First-principles data

Ta2NiIrPt2Zn2 (space group C222), +1.6% biaxial strain in the (001) plane
functional: rev-vdW-DF2
D(E) averaged from about 0.2 eV below to about 0.2 eV above E_F: 0.626 states/eV per atom

Ca-Mg compound Ca5Mg (space group P-6m2)
functional: r2SCAN+SOC
D(E) averaged from about 0.2 eV below to about 0.2 eV above E_F: 1.133 states/eV per atom

La4Fe2Zn2BC (space group I4/mmm)
functional: PBEsol+SOC
D(E) averaged from about 0.2 eV below to about 0.2 eV above E_F: 0.889 states/eV per atom
maximum local spin moment: 0.519 μB
largest absolute orbital contribution to an atom's magnetic moment: 0.055 μB

chi-WCo3, +3% biaxial strain in the (10-10) plane
functional: PBEsol
D(E) averaged from about 0.2 eV below to about 0.2 eV above E_F: 0.773 states/eV per atom
spin polarization near the Fermi level: -5.70 %
maximum local spin moment: 0.381 μB
strain-induced change in total energy: 34.46 meV per atom
mean in-plane normal stress in the tension-positive convention: 15.77 GPa

W-Rh compound WRh3 (space group P6_3/mmc)
functional: HSE06
remark: doubtful
D(E) averaged from about 0.2 eV below to about 0.2 eV above E_F: 0.556 states/eV per atom

Ca2CdNSb (space group P4/mmm)
functional: WC
D(E) averaged from about 0.2 eV below to about 0.2 eV above E_F: 0.105 states/eV per atom

Zr3AlC2N2 (space group P3m1), on the lattice of Nb3AlC2N2
functional: SG4
D(E) averaged from about 0.2 eV below to about 0.2 eV above E_F: 0.465 states/eV per atom

Cu-Zn-In compound CuZnIn2 (space group P6_3/mmc), on the lattice of IrZnIn2
functional: optB88-vdW
remark: doubtful
D(E) averaged from about 0.2 eV below to about 0.2 eV above E_F: 0.288 states/eV per atom

Ta2CB (space group P-6m2)
functional: r2SCAN+D3(BJ)
D(E) averaged from about 0.2 eV below to about 0.2 eV above E_F: 0.253 states/eV per atom
Fermi-surface average of v_F: 6.148 10⁵ m/s
free-carrier plasma energy averaged over all directions: 4.501 eV
intraband plasma frequency ω_p (E ∥ ab): 3.182 eV
unscreened plasma frequency along c: 6.366 eV
orientationally averaged ρλ figure of merit: 17.88 10⁻¹⁶ Ω m²

Ti-Mo compound Ti5Mo (space group Cmmm)
functional: OFR2
D(E) averaged from about 0.2 eV below to about 0.2 eV above E_F: 1.334 states/eV per atom

BaPt4In (space group F-43m)
functional: r2SCAN+SOC
D(E) averaged from about 0.2 eV below to about 0.2 eV above E_F: 0.339 states/eV per atom

La-Rh-Sn compound LaRhSn3 (space group I4mm)
functional: vdW-DF-cx
D(E) averaged from about 0.2 eV below to about 0.2 eV above E_F: 0.367 states/eV per atom

cobalt tin silicide CoSnSi (space group P2_1/m)
functional: PBEsol
D(E) averaged from about 0.2 eV below to about 0.2 eV above E_F: 0.360 states/eV per atom
VRH shear modulus G: 46.52 GPa
Young's modulus E in the Hill approximation: 124.1 GPa
free-carrier plasma energy averaged over all directions: 4.149 eV
orientationally averaged ρλ figure of merit: 16.59 10⁻¹⁶ Ω m²
VRH Poisson's ratio: 0.333

HfZrSiP (space group R3m)
functional: PBEsol+SOC
D(E) averaged from about 0.2 eV below to about 0.2 eV above E_F: 0.688 states/eV per atom
Fermi-surface average of v_F: 2.861 10⁵ m/s

Sc2AsS (space group R-3m)
functional: PBEsol
D(E) averaged from about 0.2 eV below to about 0.2 eV above E_F: 0.372 states/eV per atom
Fermi-surface average of v_F: 6.228 10⁵ m/s
VRH shear modulus G: 64.30 GPa
Young's modulus E in the Hill approximation: 158.5 GPa
elastic stiffness constant C11: 179.0 GPa
elastic stiffness constant C12: 49.35 GPa

Ba-Ag-La compound BaAg4La (space group F-43m)
functional: HSE06
D(E) averaged from about 0.2 eV below to about 0.2 eV above E_F: 0.680 states/eV per atom

Hf2ZrCN2 (space group I4/mmm)
functional: HSE06
D(E) averaged from about 0.2 eV below to about 0.2 eV above E_F: 0.199 states/eV per atom

Ge2Sn4SiC (space group Amm2)
functional: WC
D(E) averaged from about 0.2 eV below to about 0.2 eV above E_F: 0.203 states/eV per atom

Co-Pd-Ni compound CoPdNi4 (space group P3m1), +2.4% uniaxial strain along [11-20]
functional: PBEsol
D(E) averaged from about 0.2 eV below to about 0.2 eV above E_F: 1.427 states/eV per atom
spin polarization near the Fermi level: -74.81 %
maximum local spin moment: 1.767 μB
strain-induced change in total energy: 5.171 meV per atom
axial stress under uniaxial loading (tensile positive): 5.685 GPa

L12 Fe3Ga, +2% biaxial strain in the (001) plane, other dimensions held
functional: r²SCAN
D(E) averaged from about 0.2 eV below to about 0.2 eV above E_F: 0.463 states/eV per atom
Fermi-surface average of v_F: 3.606 10⁵ m/s
spin polarization near the Fermi level: -30.16 %
maximum local spin moment: 2.638 μB
strain-induced change in total energy: 10.27 meV per atom
mean in-plane normal stress in the tension-positive convention: 6.205 GPa
experimental value: unstrained Fe3Ga (Fm-3m): ordered moment = 2.5 μB (for Fe)

Sr2Fe2OS2Cl2 (space group I4/mmm)
functional: r²SCAN
D(E) averaged from about 0.2 eV below to about 0.2 eV above E_F: 0.327 states/eV per atom
spin polarization near the Fermi level: -99.70 %
maximum local spin moment: 3.504 μB

Cu5Sb (space group C2/m)
functional: rev-vdW-DF2
D(E) averaged from about 0.2 eV below to about 0.2 eV above E_F: 0.280 states/eV per atom

C2GeSi7 (space group R3m)
functional: SOGGA
D(E) averaged from about 0.2 eV below to about 0.2 eV above E_F: 0.141 states/eV per atom

SrCu2Al3 (space group P6/mmm)
functional: LDA
D(E) averaged from about 0.2 eV below to about 0.2 eV above E_F: 0.308 states/eV per atom